| crystal | symmetry | measured | functional | result |
|---|---|---|---|---|
| GdPd3 | Pm-3m | - | r2SCAN+rVV10 | m_spin(Gd) 7.01 Bohr magnetons |
| GdSi | Pnma | - | r2SCAN meta-GGA | m_spin(Gd) 7.23 Bohr magnetons |
| GdRh | Pm-3m | - | DFT (PBE) | m_spin(Gd) 6.97 Bohr magnetons |
| GdRh2Si2 | I4/mmm | - | HSEsol | m_spin(Gd) 7.13 Bohr magnetons |
| tetragonal gadolinium dicarbide | - | - | optB86b-vdW | m_spin(Gd) 6.82 Bohr magnetons |
| GdPdBi | F-43m | - | HSE06 hybrid DFT | m_spin(Gd) 7.07 Bohr magnetons |
| gadolinium lithium fluoride | I4_1/a | - | HSE06 hybrid DFT | m_spin(Gd) 6.88 Bohr magnetons |
| GdScO3 | Pnma | - | optB86b-vdW | m_spin(Gd) 6.79 Bohr magnetons |
| GdCd4O(BO3)3 | Cm | - | vdW-DF2 | m_spin(Gd) 6.79 Bohr magnetons |
| GdRh2 | Fd-3m | - | rVV10 | m_spin(Gd) 6.99 Bohr magnetons |
| CsGdZnTe3 | Cmcm | - | BLYP | m_spin(Gd) 6.88 Bohr magnetons |
| Gd4GaSbS9 | Aea2 | - | r2SCANh | m_spin(Gd) 7.00 Bohr magnetons |
| Ba2GdInSe5 | Cmc2_1 | - | rVV10 | m_spin(Gd) 6.88 Bohr magnetons |
| double perovskite barium gadolinium niobate | I4/m | - | r2SCANh | m_spin(Gd) 6.86 Bohr magnetons |
| cubic gadolinia | - | - | r2SCANh | m_spin(Gd) 6.88 Bohr magnetons |
| zircon gadolinium vanadate | - | - | rev-vdW-DF2 | m_spin(Gd) 6.82 Bohr magnetons |
| GdAgGe | P-62m | - | B3LYP | m_spin(Gd) 7.10 Bohr magnetons |
| CsGdHgSe3 | Cmcm | - | HSE06+D3 | m_spin(Gd) 7.01 Bohr magnetons |
| GdNi | Cmcm | ordered moment = 0.11 μB (orthorhombic CrB type, for Ni, 25 K, Ni L2) | revPBE | m_spin(Gd) 6.99 Bohr magnetons; m_spin(Ni) 0.04 Bohr magnetons |
| gadolinium aluminate perovskite | - | ordered moment = 6.1 μB (for Gd, below 0.83 of the Néel temperature, neutron diffraction) | revPBE+D3 | m_spin(Gd) 6.80 Bohr magnetons |
| GdPt | Pnma | - | DFT (PBEsol) | m_spin(Gd) 6.94 Bohr magnetons |
| GdAg2 | I4/mmm | - | vdW-DF-cx | m_spin(Gd) 6.99 Bohr magnetons |
| rock-salt gadolinium arsenide | - | - | vdW-DF2 | m_spin(Gd) 6.91 Bohr magnetons |
| perovskite gadolinium manganite | - | - | RPBE | m_spin(Gd) 6.79 Bohr magnetons; m_spin(Mn) 3.18 Bohr magnetons |
| gadolinium orthoferrite (GdFeO3) | - | - | r2SCAN+D4 | m_spin(Gd) 6.85 Bohr magnetons; m_spin(Fe) 3.79 Bohr magnetons |
| GdAl2 | Fd-3m | - | HSE06+D3 | m_spin(Gd) 7.25 Bohr magnetons |
| BaGd2ZnO5 | Pnma | - | revPBE+D3 | m_spin(Gd) 6.80 Bohr magnetons |
| GdIn3 | Pm-3m | - | HSEsol | m_spin(Gd) 7.18 Bohr magnetons |
| Gd2CuO4 | I4/mmm | - | r2SCAN+D4 | m_spin(Gd) 6.84 Bohr magnetons; m_spin(Cu) 0.48 Bohr magnetons |
| Gd5Si3 | P63/mcm | - | B3LYP | m_spin(Gd) 7.31 Bohr magnetons |
| GdB6 | Pm-3m | ordered moment = 6.9 μB (for Gd, neutron diffraction) | DFT (PBEsol) | m_spin(Gd) 6.78 Bohr magnetons |
| Gd3Ga5O12 garnet | - | - | RPBE | m_spin(Gd) 6.84 Bohr magnetons |